{"compound": "Sr2RuSnO6", "space_group": "C2/m, No. 12", "method": "DFT-LDA", "E_f [eV/atom]": -2.41}
{"compound": "Sn2ZrTe3S2Se", "space_group": "P3m1, No. 156", "method": "DFT-LDA", "average volume per atom [Å^3/atom]": 26.1}
{"compound": "CdSn2ZnO4", "space_group": "P4mm, No. 99", "method": "r2SCAN meta-GGA", "conduction-band effective mass [m₀]": 0.38}
{"compound": "BaZrSn2O7", "space_group": "Imma, No. 74", "system": "using the BaZrGe2O7 cell parameters", "method": "DFT (PBEsol)", "average nearest-neighbor distance ⟨dNN⟩ [angstrom]": 2.027, "mean Sn-site bond distance (CN = 6) [angstrom]": 1.998}
{"compound": "NaAuHg", "space_group": "P-6m2, No. 187", "method": "RPBE", "DOS within ~0.2 eV of EF [states/eV per atom]": 0.329, "mean Fermi speed [10⁵ m/s]": 9.444, "polycrystalline shear modulus in the Voigt-Reuss-Hill approximation [GPa]": 13.25, "Young's modulus (Voigt–Reuss–Hill average) [GPa]": 35.46, "C11 [GPa]": 96.47, "C12 [GPa]": 63.90}
{"compound": "B2NP", "space_group": "P3m1, No. 156", "method": "MACE-MPA-0 (machine-learned potential)", "E_f [eV/atom]": -0.29}
{"compound": "HfSnSi2O8", "space_group": "Pm", "system": "+3% biaxial strain in the (001) plane, other dimensions held", "method": "DFT (PBEsol)", "remark": "doubtful", "E(ε) − E(0) [meV per atom]": 27.53}
{"compound": "MgAu4S6", "space_group": "R-3m, No. 166", "method": "PET-MAD-S 1.6 (machine-learned potential)", "average volume per atom [Å^3/atom]": 26.2}
{"compound": "HfWSe2Te2", "space_group": "P2/m, No. 10", "method": "MACE-MPA-0 (machine-learned potential)", "polycrystalline shear modulus in the Voigt-Reuss-Hill approximation [GPa]": 17.17, "Young's modulus (Voigt–Reuss–Hill average) [GPa]": 42.14, "Hill-averaged Poisson ratio": 0.227, "vL (polycrystal) [km s⁻¹]": 2.423, "polycrystalline transverse sound velocity [km s⁻¹]": 1.440, "elastic-constant Debye temperature TD [K]": 160.4}
{"compound": "monoclinic NiP2", "system": "ε_biax = +0.8% in the (100) plane", "method": "MACE-MPA-0+D3(BJ) (machine-learned potential)", "softest optical mode frequency at q = 0 (negative if unstable) [1/cm]": 165.5}
{"compound": "LiAlSn2P4", "space_group": "I-4, No. 82", "system": "under an applied pressure of 3 GPa", "method": "PBE+D3(BJ)", "average volume per atom [Å^3/atom]": 21.6}
{"compound": "cotunnite-type SrH2", "space_group": "Pnma, No. 62", "method": "optB88-vdW", "calculated Eg^dir [eV]": 4.017}
{"compound": "ordered Ge0.5Si2.5N4", "space_group": "Pm, No. 6", "system": "+3% biaxial (010) strain at constant perpendicular cell length", "method": "DFT (PBEsol)", "average nearest-neighbor distance ⟨dNN⟩ [angstrom]": 1.774, "shortest Ge–neighbor distance in the first coordination shell [angstrom]": 1.827, "longest Ge bond length in the first coordination shell [angstrom]": 1.879}
{"compound": "ordered W0.5Mo1.5N", "space_group": "Imm2, No. 44", "method": "DFT (PBE)", "average volume per atom [Å^3/atom]": 12.3}
{"compound": "Al2CS", "space_group": "R3m, No. 160", "method": "MACE-MPA-0 (machine-learned potential)", "average volume per atom [Å^3/atom]": 15.6}
{"compound": "Sc6Cr2CN", "space_group": "Fm-3m, No. 225", "method": "r2SCAN meta-GGA", "average volume per atom [Å^3/atom]": 18.4}
{"compound": "VSn2S3Se3", "space_group": "P3m1, No. 156", "system": "ε_biax = -3% in the (0001) plane", "method": "PBE+D3(BJ)", "DOS within ~0.2 eV of EF [states/eV per atom]": 0.198, "near-EF spin polarization [%]": 50.70, "maximum spin magnetic moment on a single atom [Bohr magnetons]": 1.128, "E(ε) − E(0) [meV per atom]": 18.46, "average in-plane normal stress (+ tensile, − compressive) [GPa]": -4.659}
{"compound": "Ge3Ta5C5Sn3", "space_group": "P3m1", "system": "at 2 GPa", "method": "rev-vdW-DF2", "volume change [%]": -1.854}
{"compound": "RuSe2", "space_group": "Pnnm", "system": "-2.4% uniaxial strain along [010]", "lab value": "unstrained RuSe2 (Pa-3): band gap = 0.9 eV", "method": "GW (G0W0 from PBE)", "calculated electronic band gap [eV]": 0.72}
{"compound": "CsKHCl", "space_group": "P4mm, No. 99", "system": "uniaxially strained by +2.4% along [001]", "method": "HSE06@PBE", "calculated Eg^dir [eV]": 4.298}
{"compound": "anatase (TiO2)", "method": "rSCAN", "total energy with respect to the rutile-type structure [meV per atom]": -9.07}
{"compound": "19H-SiC", "system": "ε_biax = +1.5% in the (11-20) plane", "lab value": "unstrained SiC (P3m1): volume = 10.34 Å³/atom (diffraction)", "method": "DFT (PBEsol)", "average volume per atom [Å^3/atom]": 10.6}
{"compound": "Ba2TiNbO6", "space_group": "P4/mmm, No. 123", "system": "using the Sr2TiNbO6 cell parameters", "method": "DFT (PBE)", "DOS within ~0.2 eV of EF [states/eV per atom]": 0.188}
{"compound": "ordered Ga0.375Al0.625N", "space_group": "P3m1, No. 156", "system": "P3m1 chemical order, 12% hetero-pairs", "method": "DFT-LDA", "remark": "doubtful: it includes the strain energy of another functional's geometry", "total energy with respect to the P3m1 configuration with 25% unlike-atom pairs [meV per atom]": -0.305}